DFT results

compound & symmetry & theory & shear modulus μ [GPa] & tensile modulus [GPa] & Poisson ratio & density ρ [g/cm^3] & K [GPa] & universal anisotropy index (5G_V/GR + KV/KR − 6) & expt. \\
\hline
ZrNiH & Cmcm & r²SCAN & 39.6 & 109 & 0.38 & 7.30 & 144 & 3.5 & - \\
Rh8LaCa3 & R3m, rhombohedral & r²SCAN & 50.2 & 134 & 0.34 & 8.35 & 138 & 0.23 & - \\
Ni2V4O9 & Cc & r2SCAN+U & 88.7 & 233 & 0.32 & 5.22 & 211 & 0.01 & - \\
Sc5MgNi4 & P4/mmm & r²SCAN & 41.3 & 107 & 0.29 & 4.66 & 83.2 & 0.34 & - \\
SrCrIrP2 & I-4m2 & r²SCAN & 43.3 & 112 & 0.29 & 7.04 & 83.9 & 1.2 & - \\
hcp Sm & P63/mmc, hexagonal & r²SCAN & 21.5 & 53.4 & 0.24 & 7.18 & 34.9 & 0.04 & density 7.353 g/cm³ (β, hcp, 723 K, phase stabilized by impurities); Sm (R-3m): shear modulus 19.5 GPa (CRC handbook value), bulk modulus 37.8 GPa (CRC handbook value); Sm (rhombohedral, R-3m): Young's modulus 49.7 GPa (300 K); Sm (α-Sm, R-3m): Poisson's ratio 0.274 \\
SrSn2Sb2 & R-3m & r2SCAN+rVV10 & 28.9 & 70.2 & 0.21 & 5.88 & 39.8 & 1.4 & - \\
Ti6VSb2 & P-62m & r²SCAN & 45.5 & 120 & 0.32 & 5.97 & 113 & 0.86 & - \\
AlZn4Pt5 & P4/mmm, tetragonal & r²SCAN & 75.0 & 200 & 0.33 & 14.8 & 197 & 0.44 & - \\
Nb4Ni4Si7 & I4/mmm & r²SCAN & 119 & 301 & 0.26 & 6.80 & 211 & 0.06 & - \\
4H-Ge & - & r²SCAN & 55.3 & 132 & 0.19 & 5.29 & 71.3 & 0.13 & Ge (Fd-3m): shear modulus 54.8 GPa, Young's modulus 129 GPa, Poisson's ratio 0.278 (close to -s12/s11, cube-axis value), bulk modulus 74 GPa (ultrasonic transit times to 6 GPa); Ge (α, Fd-3m): density 5.32 g/cm³ \\
Rh7Nb & Fm-3m, cubic & r²SCAN & 154 & 389 & 0.26 & 12 & 275 & 0.36 & - \\